Simulation summary

Compound & Symmetry & Case & Method & Remark & Result & experiment \\
\hline
KInSn & F-43m & - & PBE+D3(BJ) & without LO-TO splitting & highest Γ-point phonon frequency 166 cm^-1 & - \\
Sn2Si2CGe3 & Amm2 & +1.5% uniaxial strain along [010], other dimensions held & GFN1-xTB (tight binding) & - & ΔE vs. the undeformed cell 1.625 meV atom⁻¹; uniaxial tensile stress (negative in compression) 1.788 GPa & - \\
orthorhombic germanium(II) sulfide & Pnma & - & DFT-LDA & - & V/N 19.1 Å³ per atom & volume = 20.48 Å³/atom (diffraction) \\
hexagonal GST225 & P-3m1 & - & r2SCAN meta-GGA & doubtful: it includes the strain energy of another functional's geometry & ΔEf -0.06 eV per atom & formation enthalpy = -96.16 kJ/mol, or -0.1107 eV/atom (layered tetradymite-like, 298 K, silver-saturated, extrapolated from 455-505 K, EMF of galvanic cells) \\
rubidium tetrachloroplatinate(II) & P4/mmm & +3% uniaxial strain along [110], other dimensions held & DFT (PBEsol) & - & ΔE vs. the undeformed cell 2.284 meV atom⁻¹; uniaxial tensile stress (negative in compression) 0.576 GPa & - \\
Fe2Co & R32 & -1.5% biaxial strain in the (0001) plane & DFT (PBEsol) & doubtful & ΔE vs. the undeformed cell 10.09 meV atom⁻¹ & - \\
Hf6CN3 & Pm & +1.5% biaxial strain in the (100) plane & RPBE & - & density of states within about 0.2 eV of the Fermi energy 0.460 states/eV per atom & - \\
AuCu3-type ScIn3 & - & - & DFT (PBEsol) & - & bulk modulus B 66 GPa & - \\
HfNbSn2Te8 & Cm & - & PBE+D3(BJ) & - & ρ 7.188 g/cm³; mean NN distance 2.849 Å; length of lattice vector a 25.66 Å; b-axis length 3.837 Å; lattice parameter c 7.408 Å; conventional unit-cell parameter β 104.3 ° & - \\
CoNi4Si10 & C2/m & +3% uniaxial strain along [010], other dimensions held & DFT (PBE) & - & density of states within about 0.4 eV of the Fermi energy 0.256 states/eV per atom; ΔE vs. the undeformed cell 8.853 meV atom⁻¹; uniaxial tensile stress (negative in compression) 6.790 GPa & - \\
ordered KCd0.5Hg0.5Cl3 & P4/mmm & at 3 GPa & HSE06 hybrid DFT & - & calculated Eg (direct) 3.334 eV & - \\
CuAlCr4S8 & F-43m & -1.5% biaxial strain in the (001) plane & DFT (PBE) & without LO-TO splitting & highest Γ-point phonon frequency 418 cm^-1 & - \\
CsLiTe2 & P63/mmc & - & MACE-MPA-0 (machine-learned potential) & - & ΔEf -0.72 eV per atom & - \\
tungsten(IV) sulfide & P63/mmc & at 1 GPa & HSE06 hybrid DFT & - & calculated energy gap 1.28 eV & WS2 (P63/mmc): band gap = 1.3 eV (single crystal, p-type) \\
PdCrO2 & C2/m & - & WC & - & density of states within about 0.4 eV of the Fermi energy 0.339 states/eV per atom; maximum spin magnetic moment on a single atom 2.414 μ_B & PdCrO2 (R-3m): ordered moment = 2.2 μB (for Cr, at 2 K, by neutron diffraction, on a single crystal) \\
Sc5N4P & C2/m & - & PET-OMAD-S (machine-learned potential) & - & lowest optical-branch frequency at the BZ center (negative for an imaginary mode) 134.5 cm^-1 & - \\
Ta2Te5 & I4/mmm & - & DFT-LDA & - & ΔEf 0.30 eV per atom & - \\
ordered VS0.25Se1.75 & P3m1 & on the lattice of Nb4SSe7 & DFT-LDA & - & net magnetization 0.22 Bohr magnetons per atom & - \\
HfTaS2Se2 & P3m1 & - & optB88-vdW & - & density of states within about 0.2 eV of the Fermi energy 0.388 states/eV per atom & - \\
HfNiSi2 & Pmma & at 6 GPa & optB88-vdW & - & density of states within about 0.2 eV of the Fermi energy 0.449 states/eV per atom & - \\
GaAl2PAs2 & P3m1 & +1% uniaxial strain along [0001], other dimensions held & GW (G0W0@LDA) & - & calculated energy gap 1.51 eV & - \\
Mn3Ni6InGa2 & P-3m1 & - & DFT (PBE) & - & density of states within about 0.4 eV of the Fermi energy 0.686 states/eV per atom; near-EF spin polarization -28.22 %; maximum spin magnetic moment on a single atom 3.360 μ_B & - \\
Sr2CuO2I2 & - & 2D sheet, +1% biaxial strain in its plane & DFT (PBE) & - & calculated energy gap 0.00 eV & - \\
InAl2P3 & Cmc21 & -2.25% biaxial strain in the (001) plane & DFT (PBE) & doubtful: the k-points may have missed a band edge, or a crossing of bands & calculated energy gap 1.77 eV & - \\
anhydrous magnesium chloride & P42/mnm & - & DFT (PBE) & - & directionally averaged hole effective mass (harmonic mean) 1.579 mₑ & - \\
VNbC2 & P-6m2 & -3% biaxial strain in the (0001) plane & MACE-MPA-0 (machine-learned potential) & - & ΔE vs. the undeformed cell 30.15 meV atom⁻¹; direction-averaged in-plane stress σip (positive for tension) -16.22 GPa & - \\
PtPd3Ge2Si2 & Pm & +2.25% shear strain between [010] and [001] & optB88-vdW & - & density of states within about 0.2 eV of the Fermi energy 0.263 states/eV per atom; ΔE vs. the undeformed cell 1.636 meV atom⁻¹; shear stress component 1.438 GPa & - \\
rock-salt manganese monotelluride & - & - & LDA (VWN) & not the ground state & net magnetization 2.20 Bohr magnetons per atom & - \\
HfTa3Si4 & Pm & - & PET-OMAD-S (machine-learned potential) & without LO-TO splitting & highest Γ-point phonon frequency 430 cm^-1 & - \\
cubic rubidium tribromoplumbate & Pm-3m & - & SCAN & - & average electron effective mass 0.21 mₑ & - \\
PbRuO3 & Pm-3m & - & revTPSS & - & density of states within about 0.2 eV of the Fermi energy 0.406 states/eV per atom; near-EF spin polarization -23.76 %; maximum spin magnetic moment on a single atom 1.213 μ_B & - \\
HfPdSe4 & P2/m & +3% biaxial strain in the (100) plane & DFT-LDA & - & calculated energy gap 0.00 eV & - \\